| Crystal | Symmetry | System | Method | Remark | Result | lab value |
|---|---|---|---|---|---|---|
| FeF2 | P42/mnm | - | GGA-PBE | not the ground state | density of states N(E) averaged over approximately E_F ± 0.2 eV 0.457 states/eV per atom; spin polarization near the Fermi level -100 %; maximum site-projected spin moment 3.674 μB | ordered moment = 3.93 μB (rutile, single crystal, for Fe, high-energy nonresonant magnetic x-ray diffraction) |
| fcc indium(001) surface | - | 21.6 Å film | PW91 | doubtful | density of states N(E) averaged over approximately E_F ± 0.2 eV 0.485 states/eV per atom | - |
| VAu4(110) surface | I4/m, no. 87 | 13.8 Å film | rSCAN | - | density of states N(E) averaged over approximately E_F ± 0.2 eV 0.471 states/eV per atom; spin polarization near the Fermi level 36.37 %; maximum site-projected spin moment 2.292 μB | - |
| LiMg2Ga | Fm-3m | (110) surface, 9.2 Å film | r²SCAN | doubtful | density of states N(E) averaged over approximately E_F ± 0.2 eV 0.275 states/eV per atom | - |